Calculated properties

Compound; Symmetry; Case; Method; Remark; Result; measured
Li3CaF5; #63; -; r2SCAN meta-GGA; -; formation energy per atom -3.47 eV atom⁻¹; -
Na2LaSbO; #123; -; DFT (PBE); -; net magnetization 0.00 μB per atom; -
gamma-Li2BeSiO4; -; -; HSE06 hybrid DFT; -; theoretical band-gap energy 7.69 eV; -
V7O3; #12; nonmagnetic calculation; r2SCAN meta-GGA; -; bulk modulus K 243 GPa; -
rock-salt SmBi; -; -; DFT (PBEsol); -; ΔE(f → empty bands) in the Hubbard-I limit 6.4 eV; -
Zr2CrH6; #139; -; r2SCAN meta-GGA; -; "max. atomic moment 2.68 μ_B; spontaneous magnetization 0.51 T; Fermi-level spin polarization magnitude 4 %; energetic preference for ferromagnetism over the lowest-lying alternative ordering 23 meV per magnetic atom"; -
Cs3NiO2(O2)2; P-1; -; r2SCAN+U; the magnetic order is undecided; "max. atomic moment 0.79 μ_B; spontaneous magnetization 0.10 T; energetic preference for ferromagnetism over the lowest-lying alternative ordering 0.0 meV per magnetic atom"; -
Rb2TiVBr6; P-3m1; -; r2SCAN+U+rVV10; -; density 4.08 g/cm^3; -
La3S4; #220; -; DFT (PBE); -; "density 5.41 g/cm^3; energy relative to the most stable decomposition products 23 meV/atom; crystal binding energy relative to isolated atoms 5.74 eV atom⁻¹; electronic DOS g(EF) 0.98 per eV per atom"; density = 5.34 g/cm³ (pycnometry), cohesive energy = 6.016 eV per atom
lutetium iron garnet (Lu3Fe5O12); -; -; r2SCAN+U; -; net magnetization 0.25 μB per atom; saturation moment per atom = 0.254 μB (garnet)
Cs2NaPdCl6; I4/mmm; -; r2SCAN+rVV10; -; "density 3.70 g/cm^3; energy relative to the most stable decomposition products 6 meV/atom; crystal binding energy relative to isolated atoms 3.21 eV atom⁻¹"; -
Tl3Mo2Cl9; #160; -; r2SCAN+rVV10; -; V/N 25.4 Å3/atom; -
LiAu3Sn4; P63mc; -; r2SCAN meta-GGA; -; V/N 22.9 Å3/atom; volume = 22.36 Å³/atom (diffraction)
BaPd5; P6/mmm; -; r2SCAN meta-GGA; -; net magnetization 0.00 μB per atom; -
ZnMn3O2Cl4; #5; -; r2SCAN+U+rVV10; -; "max. atomic moment 4.15 μ_B; spontaneous magnetization 0.00 T; energetic preference for ferromagnetism over the lowest-lying alternative ordering -50.1 meV per magnetic atom"; -
MgZn2S3; #44; -; DD-RSH-CAM with spin-orbit coupling; -; theoretical band-gap energy 4.50 eV; -
YbThB4C4; #83; -; r2SCAN meta-GGA; -; "shear modulus G 122 GPa; Young's modulus (Y) 299 GPa"; -
CsCuTe; #62; -; r2SCAN meta-GGA; -; V/N 42.4 Å3/atom; -
Os2Be2Si; I4/mmm; -; r2SCAN meta-GGA; -; "density 12.41 g/cm^3; crystal binding energy relative to isolated atoms 5.78 eV atom⁻¹; electronic DOS g(EF) 0.858 per eV per atom"; -
Fe4Co2SiAs; #166; -; r2SCAN meta-GGA; -; V/N 11.2 Å3/atom; -
PbSn3O8; Pmmm; -; r2SCAN+rVV10; -; "density 7.67 g/cm^3; crystal binding energy relative to isolated atoms 4.73 eV atom⁻¹"; -
KSnCl3; #11; -; r2SCAN+rVV10; -; V/N 29.7 Å3/atom; -
SrCu2GeSe4; #40; compare: mixture; DFT (PBE); -; PBE band gap 0.55 eV; -
GdHg2; #191; -; r2SCAN+rVV10; -; "shear modulus G 33 GPa; Young's modulus (Y) 87 GPa"; -